Calculated properties

Within r2SCAN, ZrNi6Zn in P-6m2 is found to have a N(E) within ~0.2 eV of EF of 0.882 states/eV per atom, a spin polarisation of the electronic states near the Fermi level of -50.86 % and a max. atomic spin moment ms of 0.160 Bohr magnetons.
bcc elemental ruthenium was studied in HSE06, where its average volume per atom equals 13.7 Å^3/atom. Experiment gives Ru (P63/mmc) a volume of 13.55 Å³/atom (diffraction).
triclinic Na4Li4HfSnO8 in #2 was studied in PBEsol, where its enthalpy of formation equals -2.11 eV atom⁻¹.
hexagonal Mg4IrAuIn2 in #187 was studied in r2SCAN, where its elastic tensor component C33 equals 120.9 GPa, its elastic tensor component C44 equals 30.83 GPa, its Voigt-Reuss-Hill Poisson ratio ν_VRH equals 0.326, its speed of sound (longitudinal, polycrystalline) equals 4.107 km s⁻¹, its transverse acoustic velocity vT in polycrystalline form equals 2.089 km s⁻¹ and its ΘD (elastic) equals 256.7 K.
orthorhombic BeMg2SeTe2 in #44 (-2.4% biaxial strain parallel to (010)) was studied in HSEsol, where its calculated minimum direct band gap equals 2.107 eV and its median optical transition energy equals 6.072 eV.
tetragonal Ba2Ni3PtP8 in #115 was studied in HSE06 (remark: doubtful: it includes the strain energy of another functional's geometry), where its enthalpy of formation equals -0.74 eV atom⁻¹.
Within HSE06, trigonal NbWMoS6 in #156 is found to have a calculated bandgap of 0.00 eV.
Within LDA, Ba2TlNbO6 in R-3 is found to have an enthalpy of formation of -2.90 eV atom⁻¹.
trigonal VSeTe in #156 was studied in TASK, where its N(E) within ~0.2 eV of EF equals 0.739 states/eV per atom, its average vF equals 2.004 10⁵ m/s, its spin polarisation of the electronic states near the Fermi level equals 79.69 % and its max. atomic spin moment ms equals 1.841 Bohr magnetons.
monoclinic C9H9ClO3 in #4 was studied in MS0, where its hole effective mass (harmonic mean over directions) equals 2.731 m0.
monoclinic C14H8O2 in #14 (external pressure of 0.5 GPa) was studied in r2SCAN+D3(BJ), where its electron effective mass m* equals 2.64 m0.
Zr3Co2Cu3 in P-62m (-0.75% uniaxial strain along [0001]) was studied in r2SCAN, where its avg. transverse strain εT equals 0.295 %.
Within PBEsol, orthorhombic Ir5Au in #65 (ε_biax = +2% in the (100) plane, all other strains zero) is found to have a N(E) within ~0.2 eV of EF of 1.353 states/eV per atom, an E_strain of 25.56 meV/atom and an average in-plane stress (tensile positive) of 13.36 GPa.
Within PBEsol, hexagonal NiCo5Ge3 in #193 (external pressure of 6 GPa) is found to have a magnetic moment of 0.17 μ_B/atom.
Within WC, trigonal PdAuAl2 in #164 is found to have a N(E) within ~0.4 eV of EF of 0.423 states/eV per atom.
Sn2CdO3 in Pmn21 was studied in r2SCAN+D3(BJ), where its calculated minimum direct band gap equals 1.256 eV.
rhombohedral NaAlS2 in #160 was studied in r2SCAN, where its hole effective mass (harmonic mean over directions) equals 0.850 m0 and its median optical transition energy equals 7.147 eV.
Within PET-OMat-S (machine-learned potential), rhombohedral Ta2W3Nb2 in #166 is found to have a lowest optical phonon frequency at Γ (imaginary shown as negative) of 110.9 cm^-1.
cubic Pd7Cu in #225 was studied in SevenNet-0 (machine-learned potential), where its G_VRH equals 39.71 GPa, its Hill Young's modulus EH equals 110.3 GPa, its elastic tensor component C11 equals 188.9 GPa, its elastic tensor component C12 equals 152.8 GPa, its elastic tensor component C44 equals 66.76 GPa and its Voigt-Reuss-Hill Poisson ratio ν_VRH equals 0.389.
Within r2SCAN, ZrSeTe in I212121 is found to have a calculated bandgap of 1.26 eV.
Within MACE-MPA-0 (machine-learned potential), Ca2YSe3 in P-3m1 (on the lattice of Ca2YS3) is found to have a G_VRH of 47.59 GPa, a Hill Young's modulus EH of 121.9 GPa, an elastic tensor component C11 of 154.4 GPa, an elastic tensor component C12 of 51.58 GPa, an elastic tensor component C13 of 73.31 GPa and an elastic tensor component C33 of 128.6 GPa.
Within HSE06, rhombohedral Au6Ga in #148 is found to have a calculated bandgap of 0.00 eV.
Cd2SeTe in R3m was studied in PET-OMat-S (machine-learned potential), where its elastic tensor component C44 equals 12.33 GPa, its Voigt-Reuss-Hill Poisson ratio ν_VRH equals 0.336, its speed of sound (longitudinal, polycrystalline) equals 3.256 km s⁻¹, its transverse acoustic velocity vT in polycrystalline form equals 1.617 km s⁻¹ and its ΘD (elastic) equals 168.4 K.
Within r2SCAN+rVV10, monoclinic HfSnS4 in #10 (using the SnPtS4 cell parameters) is found to have a calculated bandgap of 0.00 eV.